Computed values

Sr2CaWO6 (P21/c) by r²SCAN, with faces that a learned potential relaxed and DFT didn't → E_f (5 nm NP, from slabs relaxed by MLIP, not DFT) -2.919 eV/atom
Ni5Zn3GaAs (P4mm) by HSE06 → calculated bandgap energy 0.0 eV
LuAlO3 (Pnma) by HSE06, of the electrons alone, at long wavelengths → double refraction 0.029, real part of the refractive index 1.921 [measured: refractive index = 1.94 (single crystal, at 365 nm, Ce-activated)]
Zr2TaRe3 (R-3m, #166), (10-11) face by r²SCAN → E_surf 3.1 J/m²
zinc indium selenide (Fd-3m, #227) by r²SCAN → optical dielectric constant calculated with r2SCAN 8.23 [measured: ZnIn2Se4 (I-4): electronic permittivity = 6.84 (film, nanostructure, transmittance and reflectance)]
HgTlIn2P4 (I-42m), (100) surface by r²SCAN+rVV10 → E_surf 0.5 J/m²
CdSb2O6 (P42/mnm) by r²SCAN → theoretical density 6.80 g/cm³, signed distance to the hull of all other phases (positive above) 48 meV per atom, atomisation energy per atom 4.07 eV/atom
TaVO5 (Pnma) by r²SCANh → total magnetic moment per atom 0.0 μB per atom
Ru2Ir3B3 (P63/mmc, #194) by r²SCAN (remark: the magnetic order is undecided) → maximum local magnetic moment 0.46 μB, spontaneous magnetization 0.00 T, magnitude of the spin polarization at the Fermi level 0.00 %, E(lowest non-FM order) − E(FM) -1 meV per magnetic atom
WCo4GeB2 (I4/mcm) by r²SCAN → total magnetic moment per atom 0.0 μB per atom
Sc2Hf5Nb3C10 (R-3m, #166) by r²SCAN → total magnetic moment per atom 0.0 μB per atom
Ca3Al2Hf2SiO12 (I-42d) by HSE06 → calculated smallest direct band-gap energy E_g,dir 6.43 eV
YTi3TaN5 (Pmmn, #59), (010) face by PBEsol → E_surf 1.7 J/m²
TlRhGeS4 (R-3, #148) by r²SCAN → atomic volume 26 Å^3/atom
NaAg2SbO4 (P4122, #91) by r²SCAN → theoretical density 6.50 g/cm³, signed distance to the hull of all other phases (positive above) 27 meV per atom, atomisation energy per atom 3.74 eV/atom
Pt3Cu4 (R-3m) by r²SCAN → theoretical density 14.89 g/cm³, signed distance to the hull of all other phases (positive above) 76 meV per atom, atomisation energy per atom 4.76 eV/atom, N(E_F) 0.40 per eV per atom
TlYSe2 (R-3m, #166) by r²SCAN → bulk modulus K 43 GPa
Al15V3W22O96 (P1, #1) by r²SCAN → atomic volume 15 Å^3/atom
Mg6B14O26(SO4) (F23) by r²SCAN (remark: with most of the surface rearranged) → average surface energy of the equilibrium crystal shape 1.12 J/m², particle flatness (Wulff model) 1, elongation of the equilibrium morphology 1, sphericity of the equilibrium crystal shape 0.97, E_form (5 nm NP) -2.541 eV/atom
NaLa4Rh6Ga6 (Im-3m, #229), (111) face by r²SCAN → E_surf 1.1 J/m²
Cs12Ag6BiTa5Te24 (F222, #22) by r²SCAN+rVV10 → bulk modulus K 15 GPa
PbGaF7 (Imma, #74) by r²SCAN → theoretical density 4.80 g/cm³, signed distance to the hull of all other phases (positive above) 35 meV per atom, atomisation energy per atom 3.71 eV/atom
Zr3Pd3Sb4 (I-43d) by r²SCAN → theoretical density 8.58 g/cm³, signed distance to the hull of all other phases (positive above) 58 meV per atom, atomisation energy per atom 4.71 eV/atom
SnF3 (Fm-3m, #225) by r²SCAN → formation energy per atom -2.6 eV/atom
HgTe (P3221), interstitial Cu by r²SCAN+rVV10 → change in cell volume induced by one extra copper atom -4.8 Å3, Δμ_tot of the cell upon incorporation of a single Cu atom 0.00 μB
Bi2Ge2O7 (C2/m, #12), (001) face by r²SCAN → E_surf 0.5 J/m²
NbV7O20 (P1, #1) by r²SCAN → shear modulus G 34 GPa, Young's modulus 76 GPa
Ti4Ta2AuC4Cl3 (C2/m, #12) by r²SCAN → theoretical density 7.48 g/cm³, signed distance to the hull of all other phases (positive above) 51 meV per atom, atomisation energy per atom 6.32 eV/atom, N(E_F) 0.31 per eV per atom
TmRh2P2 (I4/mmm, #139) by r²SCAN → atomic volume 15 Å^3/atom
YAgZnAs2 (P3m1, #156), (11-20) face, slab: large by the study of adsorption in HSE06+D4 (starting from r²SCAN's structures) → CO adsorption energy (HSE06+D4) -0.65 eV
ordered In1.75Ga0.25O3 (R-3, #148) by HSE06 → calculated smallest direct band-gap energy E_g,dir 2.80 eV, calculated electronic band gap E_g with SOC included 2.80 eV
NbFeSb (P-62m) by r²SCAN → theoretical density 8.75 g/cm³, signed distance to the hull of all other phases (positive above) 276 meV per atom, atomisation energy per atom 4.53 eV/atom, N(E_F) 0.77 per eV per atom